DFT results

rock-salt zirconium carbide; r2SCAN meta-GGA; electron-phonon coupling constant λ 0.194; electronic mean free path at T = 300 K 20.97 nm
RuCuAl4 [I422]; RPBE (remark: doubtful: it includes the strain energy of another functional's geometry); formation energy per atom -0.3 eV/atom
HfTaC2 [P4/mmm], superlattice period 1 + 1; DFT (PBE); ρλ figure of merit for c-axis transport 9.044 10⁻¹⁶ Ω m²
LiMgAs [F-43m]; DFT (PBEsol); cell parameter a 6.163 Å; ρ 3.013 g/cm^3; average nearest-neighbor distance ⟨d_NN⟩ 2.669 Å; minimum first-shell distance around As 2.669 Å; longest As–neighbour distance in the first coordination sphere 2.669 Å [measured: a = 6.181 Å (MgAgAs type)]
VW [Pm-3m]; PET-OMAD-S (machine-learned potential); volume per atom 14 Å³ per atom
berndtite (tin disulfide) [P-3m1], (0001) biaxial strain, ε = +1.5%; DFT-LDA; hole effective mass (harmonic mean over directions) 0.382 m_e; E_strain 4.449 meV atom⁻¹; average in-plane stress (tensile positive) 2.140 GPa
AuGa2 [Fm-3m], uniaxially strained by -1.2% along [001]; WC; volume per atom 19 Å³ per atom [measured: unstrained AuGa2 (Fm-3m): volume = 18.57 Å³/atom (diffraction)]
ordered Ga0.5In0.5As [R-3m]; DFT (PBEsol) (remark: without LO-TO splitting); ω_max(Γ) 146 cm⁻¹
InAlPAs [P3m1], (0001) biaxial strain, ε = -1.2%; DFT (PBEsol); cell parameter a 4.030 Å; cell length c 6.737 Å; ρ 4.341 g/cm^3; average nearest-neighbor distance ⟨d_NN⟩ 2.425 Å; minimum first-shell distance around As 2.463 Å; longest As–neighbour distance in the first coordination sphere 2.627 Å
Ta2WN3 [P-62m]; DFT (PBEsol) (remark: without LO-TO splitting); ω_max(Γ) 676 cm⁻¹
TiRh3 [Pm-3m]; DFT (PBEsol); mean density of states in a window of roughly ±0.2 eV centred on E_F 0.920 states/eV per atom; mean Fermi speed 4.056 10⁵ m/s; G_VRH 140.9 GPa; Hill Young's modulus E_H 358.2 GPa; single-crystal elastic constant C11 381.1 GPa; single-crystal elastic constant C12 200.6 GPa
hcp magnesium [P6_3/mmc]; r2SCAN meta-GGA; mean density of states in a window of roughly ±0.2 eV centred on E_F 0.388 states/eV per atom
ordered Ta0.5Nb0.5P [P-6m2]; DFT (PBE); mean density of states in a window of roughly ±0.2 eV centred on E_F 0.183 states/eV per atom; mean Fermi speed 3.353 10⁵ m/s
ordered CaTe0.25Se0.75 [Pm-3m]; DFT (PBEsol); speed of sound (shear waves, polycrystal) 2.796 km/s; elastic Debye temperature θ_D 307.9 K
GaBP2 [P-4m2], under an applied pressure of 3 GPa; DFT-LDA (remark: doubtful: the gap is so narrow that the bands may be crossed or inverted); calculated smallest direct gap 0.567 eV
Sc2AlN3 [I4/mmm], +1.5% uniaxial strain along [001]; DFT (PBEsol); speed of sound (shear waves, polycrystal) 6.230 km/s; elastic Debye temperature θ_D 936.5 K
bct indium, under an applied pressure of 1.5 GPa; PET-OMAD-S (machine-learned potential) (remark: doubtful); volume per atom 25 Å³ per atom [measured: In (I4/mmm) at ambient pressure: volume = 25.49 Å³/atom (diffraction)]
cadmoselite (cadmium selenide), under an applied pressure of 0.5 GPa; DFT (PBEsol); volume strain ε_V -0.929 %
TaRuAl2 [I-4m2]; r2SCAN meta-GGA; in-plane ρ_0 × λ (⊥ c) 27.42 10⁻¹⁶ Ω m²; ρλ figure of merit for c-axis transport 7.059 10⁻¹⁶ Ω m²
rock-salt NaBr [Fm-3m], at 1.5 GPa; HSE06 hybrid DFT; calculated VBM–CBM gap 5.5 eV [measured: NaBr (Fm-3m) at ambient pressure: band gap = 7.1 eV]
Be5Pt [F-43m]; r2SCAN meta-GGA (remark: doubtful: it includes the strain energy of another functional's geometry); formation energy per atom -0.5 eV/atom
KO3Br [R3m], (0001) biaxial strain, ε = +3.6%; HSE06 hybrid DFT (remark: doubtful: the step to a band edge, which was taken from another method's bands, may not hold here); calculated smallest direct gap 5.370 eV
InAlN2 [R3m]; DFT (PBEsol); lowest zone-center optical phonon frequency (negative if imaginary) 63.06 cm⁻¹; κ_l,avg (300 K) 53.41 W/m·K; basal-plane (⊥ c) lattice thermal conductivity at T = 300 K 67.79 W/m·K; isotopically pure lattice thermal conductivity κ_pure at 300 K, averaged over x, y and z 53.71 W/m·K
rock-salt HfN [Fm-3m], at 10 GPa; r2SCAN meta-GGA; electron-phonon coupling constant λ 0.874; electronic mean free path at T = 300 K 5.059 nm
zinc-blende aluminum phosphide [F-43m], (001) biaxial strain, ε = -3%; GFN1-xTB (tight binding); volume per atom 21 Å³ per atom
AlB2N2P [I-4m2], (001) biaxial strain, ε = -1.2%; DFT (PBEsol); out-of-plane strain normal to (001) 0.818 %
AgAuSn2 [P-3m1]; DFT (PBEsol); elastic Debye temperature θ_D 175.7 K
rock-salt SrS [Fm-3m], +2.4% uniaxial strain along [111], other dimensions held; DFT (PBEsol); hole effective mass (harmonic mean over directions) 0.521 m_e; E_strain 3.929 meV atom⁻¹; tension-positive uniaxial stress 2.075 GPa
Pt2Al3 [P-3m1], under an applied pressure of 10 GPa; DFT (PBEsol); electron-phonon resistivity at 300 K 5 micro-ohm cm
W2MoC3 [P-6m2]; DFT (PBE); calculated VBM–CBM gap 0.0 eV
NaCl-type sodium iodide; DFT (PBE); incompressibility 15 GPa [measured: bulk modulus = 15 GPa (shock wave)]
TaSiGe2 [R-3m]; r2SCAN meta-GGA; in-plane ρ_0 × λ (⊥ c) 12.75 10⁻¹⁶ Ω m²; ρλ figure of merit for c-axis transport 12.14 10⁻¹⁶ Ω m²